{"compound": "ZnO2", "space_group": "Pa-3", "system": "Na substituting for Zn, 1 in 16", "method": "HSE06 hybrid DFT", "calculated widest gap near the Fermi level [eV]": 4.537, "calculated gap between filled and empty levels [eV]": 0.000, "measured": "ZnO2 (Pa-3): band gap 4.6 eV (nanostructure, optical absorption)"}
{"compound": "RhCo4", "space_group": "R-3m", "system": "(10-11) surface, 8.8 Å film", "method": "DFT-LDA", "density of states within about 0.2 eV of the Fermi level [states/eV per atom]": 1.403, "spin polarisation near the Fermi level [%]": -40.61, "largest spin moment on one atom [μB]": 1.797}
{"compound": "orthorhombic HgB4O7", "space_group": "Pmn21", "system": "Ga_Hg, 1 in 4", "method": "r2SCAN meta-GGA", "remark": "doubtful: two programs disagree under PBEsol", "largest spin moment on one atom [μB]": 0.259}
{"compound": "monoclinic K2CN2", "space_group": "C2/m", "system": "(100) surface plane, 10.9 Å film", "method": "HSE06 hybrid DFT", "electron affinity [eV]": 1.04}